Simulation summary

Lu2Se3 (C2/c)
functional: r2SCAN-L
atomic volume: 27.0 A^3/atom

SnSe2 (I-42d)
functional: r2SCAN
atomic volume: 32.5 A^3/atom
experiment: SnSe2 (P-3m1): volume 25.74 Å³/atom (diffraction)

MgHfGa2 (P4/mmm)
functional: r2SCAN
atomic volume: 17.5 A^3/atom

ZnSeF (C2), +1.6% biaxial strain in the (001) plane
functional: r2SCAN+D3(BJ)-ATM
atomic volume: 20.7 A^3/atom

Ba1 Ge1 P1 Rh2 (Fmm2, no. 42)
functional: r2SCAN+SOC
atomic volume: 20.8 A^3/atom

Ba3 Se5 Si1 (I4/mcm, no. 140)
functional: r2SCAN+D3(BJ)
atomic volume: 29.9 A^3/atom

ordered Hf₀.₅Zr₀.₅O₂ (P4̄m2, no. 115), at a pressure of 2.5 GPa
functional: PBEsol
atomic volume: 10.8 A^3/atom

AlB2-type ScB2 (P6/mmm), +3% uniaxial strain along [0001]
functional: OFR2
atomic volume: 10.3 A^3/atom
experiment: unstrained ScB2 (P6/mmm): volume 10.08 Å³/atom (diffraction)

Li2 Na2 O4 Sn1 (C2/m, no. 12)
functional: MACE-MPA-0 (machine-learned potential)
atomic volume: 12.5 A^3/atom

Cd3 Ga1 In2 S3 Sb3 (Cm, no. 8)
functional: HSE06
atomic volume: 29.4 A^3/atom

LuAgOS (Cmme)
functional: PBEsol
atomic volume: 16.6 A^3/atom

C2 Nb4 Si1 Zn1 (P6̄m2, no. 187)
functional: N12
atomic volume: 13.9 A^3/atom

Ga2 S4 Sr1 (I422, no. 97)
functional: PET-MAD-S 1.6+D3(BJ) (machine-learned potential)
atomic volume: 23.2 A^3/atom

Co1 O8 S2 Sr1 (C2/m, no. 12)
functional: HSE06
atomic volume: 13.3 A^3/atom

PdAg (Fd-3m)
functional: LDA
atomic volume: 15.0 A^3/atom

La4Al3Ga (Cm)
functional: r2SCAN
atomic volume: 29.4 A^3/atom

Al3 Ni1 Ta2 (R3̄m, no. 166)
functional: rVV10
atomic volume: 15.0 A^3/atom

Nb6 Ti1 V1 (P4/mmm, no. 123)
functional: r2SCAN+SOC
atomic volume: 17.3 A^3/atom

Ge1 In1 Te2 (R3̄m, no. 166)
functional: vdW-DF
atomic volume: 32.2 A^3/atom

Hf3Sn (P63/mmc)
functional: LDA
atomic volume: 20.4 A^3/atom

LiInCu4 (F-43m)
functional: PBEsol
atomic volume: 13.7 A^3/atom

ordered Ge₀.₅Si₀.₅C (P6̄m2, no. 187), at a pressure of 4.5 GPa
functional: PBEsol+D3
atomic volume: 13.0 A^3/atom

ordered Ta₂Ga₀.₅In₀.₅C (P6̄m2, no. 187)
functional: SOGGA
atomic volume: 14.5 A^3/atom

stannite Cu₂HgSnSe₄ (I4̄2m, no. 121)
functional: r2SCAN
atomic volume: 24.7 A^3/atom
experiment: volume 24.25 Å³/atom (diffraction)